Crystal	Symmetry	System	Theory	Remark	Result	experiment
Mg$_{2}$O$_{3}$Zn(10$\bar{1}$0) slab	P$\bar{3}$m1, no. 164	t$_{film}$ = 5.2 Å	DFT-PBE	-	ionization potential 5.53 eV	-
alpha-Cl$_{2}$Mg	R$\bar{3}$m, no. 166	-	PBE+D3(BJ)	-	volume per atom 22.2 Å^3/atom	volume = 21.88 Å³/atom (diffraction)
N$_{5}$NbTi$_{4}$	C2/m, no. 12	neutral $\mathrm{V_{N}}$ (next to 2 Nb and 4 Ti), vs. pure elements, 30 atoms/cell	PET-MAD-S 1.6 (machine-learned potential)	-	formation enthalpy 1.94 eV	-
ordered Ge$_{0.5}$Si$_{0.5}$O$_{2}$(110) slab	C222$_{1}$, no. 20	t$_{film}$ = 5.0 Å	DFT-PBEsol	-	calculated minimum vertical band gap 4.240 eV	-
C$_{3}$GeSi$_{3}$Sn(010) slab	Cm, no. 8	t$_{film}$ = 3.4 Å	DFT-PBEsol	-	vacuum work function 4.83 eV	-
Al$_{2}$Ga$_{2}$N$_{3}$P(11$\bar{2}$0) slab	P3m1, no. 156	t$_{film}$ = 8.3 Å	DFT (LDA)	-	calculated energy band gap 0.74 eV	-
Bi1 Ge1 Sb1 Te4	P21/m, #11	-	HSE06@PBE	-	calculated minimum vertical band gap 0.680 eV	Bi1 Ge1 Sb1 Te4 (trigonal, R-3m): band gap = 0.2 eV
ordered AlAs$_{0.5}$Sb$_{0.5}$	P3m1, no. 156	$\mathrm{Zn_{Al}}$ (site 1 of 6), 4.17% Zn substitution	DFT-PBEsol	doubtful	calculated widest gap in the density of states around E$_{F}$ 0.380 eV	-
As1 Br3 Ca2 Sr1	P4/mmm, #123	-	DFT-PBEsol	-	polycrystalline longitudinal elastic wave velocity v$_{l}$ 4.193 km s⁻¹; v$_{t}$ (polycrystal) 2.456 km s⁻¹; Debye characteristic temperature from elastic data 259.5 K	-
Ge$_{2}$Si$_{2}$TiV(110) slab	F222, no. 22	t$_{film}$ = 6.3 Å	PET-MAD-S 1.6 (machine-learned potential)	-	γ$_{surf}$ 1.73 J m⁻²	-
AsRe$_{2}$S$_{7}$Sn$_{2}$	Cm, no. 8	intermediate pair configuration	PET-OMat-S (machine-learned potential)	doubtful: it includes the strain energy of another functional's geometry	pair association energy (negative favors association) 0.159 eV	-
Mg5Hg3	P63/mcm	neutral Hg-on-Mg antisite (8-fold site), 32-atom cell	rev-vdW-DF2	-	N(E) within ~0.4 eV of E$_{F}$ 0.305 states/eV per atom	-
Al$_{2}$GaSb$_{3}$(010) slab	Imm2, no. 44	t$_{film}$ = 6.5 Å	DFT-r2SCAN	-	vacuum work function 4.90 eV	-
GaInO$_{4}$Zn	R3m, no. 160	$\mathrm{Sb_{Zn}}$, substitution level 1/4	DFT-PBEsol	doubtful	substitution energy E$_{sub}$ 2.80 eV	-
CN$_{2}$Nb$_{2}$V	I4/mmm, no. 139	-	PET-OMat-S (machine-learned potential)	without LO-TO splitting	maximum zone-center phonon frequency (no LO-TO splitting) 777 cm⁻¹	-
Ti2MoSi6	C222	-	DFT-PBE	-	N(E) within ~0.2 eV of E$_{F}$ 0.294 states/eV per atom	-